DFT (PBE) run on Ag7 In1 O4 (C2/m) finished: mean distance between the silver site and the 2 closest atoms = 2.092 Å
HSE06@PBE run on Ge3 N8 Si3 (Pm), -0.75% uniaxial strain along [100] finished: calculated bandgap energy = 4.9 eV
DFT (PBEsol) run on Ca2Mg2OF6 (Pmmn) finished: heat of formation = -3.5 eV/atom
mBJ run on CdZnSc4O8 (F-43m), at 20 GPa finished: me* = 1.20 mₑ
PET-OMAD-S (machine-learned potential) run on Al1 N2 Y1 (P3m1) finished: lowest ω_opt(Γ) (< 0 if imaginary) = 156.1 cm^-1
PBE+D3(BJ) run on face-centered cubic potassium metal finished: V/N = 69 A^3/atom [experiment: K (Im-3m): volume 71.77 Å³/atom (66 K, diffraction)]
PET-OMat-S (machine-learned potential) run on Cd1 O2 Zn1 (P3m1), +2% biaxial strain in the (0001) plane finished: V/N = 15 A^3/atom
DFT (PBE) run on Sr2HfSnO6 (Fm-3m) (remark: without LO-TO splitting) finished: maximum zone-center phonon frequency (no LO-TO splitting) = 789 cm^-1
PET-OMat-S (machine-learned potential) run on rock-salt mercuric telluride (Fm-3m) finished: longitudinal sound velocity vl (polycrystalline) = 2.858 km s⁻¹, vt (polycrystal) = 1.417 km s⁻¹, Debye temperature derived from elastic moduli = 154.1 K [experiment: HgTe (F-43m): longitudinal speed of sound 2.76 km/s (298 K), Debye temperature 147.5 K]
GW (G0W0 from PBE) run on carbon dioxide (P3221), at 9 GPa finished: calculated bandgap energy = 9.3 eV
LAK run on C3 Ge1 Si4 (P-43m), +1% uniaxial strain along [111] (remark: doubtful) finished: N(E) within ~0.2 eV of EF = 0.082 states/eV per atom
r²SCAN+rVV10 run on MoReSe4 (P-6m2) finished: N(E) within ~0.2 eV of EF = 0.374 states/eV per atom, spin polarisation of the electronic states near the Fermi level = 78.58 %, largest on-site spin moment = 0.912 μB
DFT (PBE) run on N3 Nb2 Ta1 (Cm), -2.4% biaxial strain in the (001) plane, other dimensions held finished: calculated bandgap energy = 0.0 eV
r²SCAN+D3(BJ) run on Br2 Ca1 H2 K2 (P4/mmm) finished: V/N = 28 A^3/atom
MACE-MPA-0 (machine-learned potential) run on Fe7 Ni1 (Im-3m), +1.5% uniaxial strain along [110] finished: V/N = 12 A^3/atom
DFT (PBEsol) run on Co1 Cu1 Nb1 (Imma), -0.8% biaxial strain in the (001) plane finished: N(E) within ~0.2 eV of EF = 1.276 states/eV per atom, spin polarisation of the electronic states near the Fermi level = 4.27 %, largest on-site spin moment = 0.164 μB, strain energy = 1.679 meV per atom, mean in-plane stress (negative in compression) = -2.595 GPa